First-principles data

[vdW-DF-C09] W5MoIr5Cu (Pm), neutral Ir-on-W antisite (site 3 of 5), 24-atom cell, from the pure elements (remark: doubtful: it includes the strain energy of another functional's geometry): defect formation energy = -0.11 eV
[r2SCAN meta-GGA] BaCrNiAs2 (I-4m2) (remark: doubtful): average DOS within approximately ±0.4 eV of the Fermi level = 0.392 states/eV per atom, near-EF spin polarization = 82.82 %, highest spin moment of any atom = 2.874 μB
[PBE0@PBE] monoclinic ordered Mg0.5Zn0.5O (#6): calculated largest gap near EF = 4.530 eV, calculated energy of the lowest unoccupied state relative to the highest occupied state = 4.530 eV [lab value: Mg0.5Zn0.5O (alloy, P63mc): band gap 4.5 eV (film)]
[DFT (PBEsol)] hexagonal Sc3NiAl3Si2(10-10) surface (#189), 11.3 Å film: average DOS within approximately ±0.2 eV of the Fermi level = 0.364 states/eV per atom
[DFT (PBEsol)] orthorhombic GdSeO3Cl (#62), substitutional phosphorus impurity at the oxygen site (2-fold site), 1 in 12: a = 7.708 Å, b-axis lattice constant = 7.008 Å, lattice constant c = 8.918 Å, mean nearest-neighbor distance dNN of the dopant site = 2.225 Å, change in average atomic volume = 7.214 %
[MACE-MPA-0 (machine-learned potential)] monoclinic Co3CuAu5In6 (#8), close pair: binding energy Eb of the defect pair (negative for attraction) = 0.095 eV
[HSE12s] tetragonal BaNb7O9 (#123): average DOS within approximately ±0.4 eV of the Fermi level = 0.162 states/eV per atom
[PET-OMat-S (machine-learned potential)] tetragonal SmB2C2 (#127): heat of formation = -0.48 eV/atom
[SG4] Y3Ru3Zn8 (C2/m), neutral Ru interstitial, 28-atom cell: average DOS within approximately ±0.4 eV of the Fermi level = 0.599 states/eV per atom
[r2SCAN meta-GGA] tetragonal YRu2Ga2B (#123): a = 4.158 Å, lattice constant c = 5.410 Å
[rVV10] Pb2GeBr6 (P-31m), neutral Pb vacancy, 27-atom cell, from the pure elements (remark: doubtful): defect formation energy = 3.50 eV
[r2SCAN+SOC] tetragonal SrMg2SnSi (#107), substitutional germanium impurity at the tin site, 1 in 5: substitutional energy = -0.08 eV
[DFT (PBEsol)] orthorhombic Ti3MoRh(001) surface (#63), 4.4 Å film: average DOS within approximately ±0.2 eV of the Fermi level = 0.954 states/eV per atom
[r2SCAN+rVV10] trigonal ordered Sr0.5Ca0.5AgAs(11-20) surface (#164), 4.5 Å film: ionization potential = 3.66 eV
[HISS] orthorhombic Ag2CrGaF8(010) surface (#65), 3.8 Å film: net magnetic moment μ = 0.25 μB/atom
[DFT (PBEsol)] Sc4ZrAg5 (P4/mmm), (110) surface, 7.1 Å film: average DOS within approximately ±0.2 eV of the Fermi level = 1.245 states/eV per atom
[DFT (PBEsol)] orthorhombic Y3AlN(110) surface (#63), 6.8 Å film: calculated VBM–CBM gap = 0.00 eV
[DFT-LDA] tetragonal Y3Si2 (#127), neutral helium interstitial, 30-atom cell: average DOS within approximately ±0.4 eV of the Fermi level = 0.851 states/eV per atom
[DFT (PBEsol)] orthorhombic IrWO5 (#38): average DOS within approximately ±0.4 eV of the Fermi level = 0.274 states/eV per atom
[r2SCAN+SOC] monoclinic MnFePd4Al8 (#10): average DOS within approximately ±0.4 eV of the Fermi level = 0.354 states/eV per atom, highest spin moment of any atom = 3.430 μB, maximum on-site orbital magnetic moment (absolute value) = 0.028 μB
[r2SCAN meta-GGA] tetragonal SrPtCuAs2(100) surface (#129), 8.7 Å film: vacuum work function = 3.93 eV
[r2SCANh] ScInGaAlN4 (Pm) (remark: doubtful: it includes the strain energy of another functional's geometry): enthalpy of mixing ΔH_mix from the Pm end members ScIn2AlN4 and ScGa2AlN4 = 40.55 meV per atom
[HSE06 hybrid DFT] Pb3O4 (P42/mbc), As substituting for Pb (6-fold site), 1 in 12 (remark: doubtful: it includes the strain energy of another functional's geometry): substitutional energy = -0.52 eV
[r2SCAN meta-GGA] rhombohedral BaCoF6(11-20) surface (#166), 7.3 Å film: average nearest-neighbor distance = 1.953 Å, z_max − z_min of the slab's atomic positions = 6.358 Å, minimum distance between any two atoms = 1.802 Å